r2SCAN+rVV10 run on Fe2Ga2S5 [P63/mmc] finished: calculated band gap = 0.29 eV
mBEEF run on GdMnTiSn2 [I-4m2] (remark: not the ground state; doubtful) finished: calculated band gap = 0.00 eV
WC run on RuBi6O12 [R-3] finished: calculated band gap = 0.00 eV
HSE06 run on Rh4Pt6NiRu [P-1] finished: calculated band gap = 0.00 eV
SCAN run on Sc2GeO4 [R-3m], under 3 GPa finished: calculated band gap = 2.43 eV
LDA run on Mg2HfZrN4 [P2/m], -1% isotropic strain within the (001) plane finished: calculated band gap = 1.01 eV
mTASK run on SmAg2Ge2 [I4/mmm], +1% isotropic strain within the (001) plane finished: calculated band gap = 0.00 eV
r2SCAN run on NbMo6 [R-3m] finished: calculated band gap = 0.00 eV
r2SCAN+rVV10 run on MnHg3Se4 [P-43m], +1% (111) biaxial strain, out-of-plane dimension fixed finished: calculated band gap = 0.00 eV
PBEsol run on anti-Ruddlesden–Popper Ca4As2O [I4/mmm], +1.5% isotropic strain within the (100) plane finished: calculated band gap = 1.09 eV
r2SCAN+rVV10 run on MgHg2Zn2Se5 [R3m] finished: calculated band gap = 0.39 eV
HSE06+D3(BJ) run on C16H10HgN4O2 [P-1], under 2 GPa finished: calculated band gap = 2.42 eV
HSE06 run on LiHg2TlTe4 [Ama2] finished: calculated band gap = 0.48 eV
revTPSS run on C2H7ClN4O5 [P21/c] finished: calculated band gap = 5.24 eV
WC run on ScBr2I [P63/mmc] finished: calculated band gap = 0.00 eV
evGW0@r2SCAN run on Ca3SiO [Pnma] finished: calculated band gap = 0.95 eV; vs observed: band gap = 0.87 eV (powder, diffuse reflectance)
HISS run on TiRu6Ge6 [P6/mmm], on the lattice of TiCo6Ge6 finished: calculated band gap = 0.00 eV
HSE06 run on WSn2S5Se [P3m1] finished: calculated band gap = 0.00 eV
DD-RSH-CAM run on AlVO4 [Cmcm] finished: calculated band gap = 6.53 eV
PBEsol run on In2Al3N3P2 [R3m], under uniaxial strain of +3% in the [0001] direction, other dimensions fixed finished: calculated band gap = 0.00 eV
rVV10 run on Cr2OSBr2 [Pmmn] finished: calculated band gap = 0.34 eV
PBEsol run on CdHfN2 [I41/amd], constrained to the ZnHfN2 lattice finished: calculated band gap = 0.72 eV
PBEsol run on KMn2Br7 [Cmmm] (remark: not the ground state) finished: calculated band gap = 0.00 eV
HSE06 run on Cd3SnTe3S [Cm], constrained to the Pb3SnTe3S lattice finished: calculated band gap = 0.91 eV
WC run on SnVMoS6 [P3m1], under 1 GPa finished: calculated band gap = 0.00 eV
HSE06 run on VRh8 [I4/mmm], under 6 GPa finished: calculated band gap = 0.00 eV
HSE06 run on Co2RuAl4 [R3m] finished: calculated band gap = 0.00 eV
HSE06 run on Ba2Cu2AsSbF2 [P4mm], +2.4% biaxial strain in the (001) plane, other dimensions held finished: calculated band gap = 0.00 eV
HSE06 run on Pd9AgBi2 [P4/mmm], under 4 GPa finished: calculated band gap = 0.00 eV
HSE06 run on NbWSi2C4 [P3m1] finished: calculated band gap = 0.00 eV
PBEsol run on NaAlSe2 [I-42d], ε_[110] = -1.6%, uniaxial finished: calculated band gap = 2.52 eV
HSE12 run on Ga4Al3InAs6Bi2 [Cm] finished: calculated band gap = 0.74 eV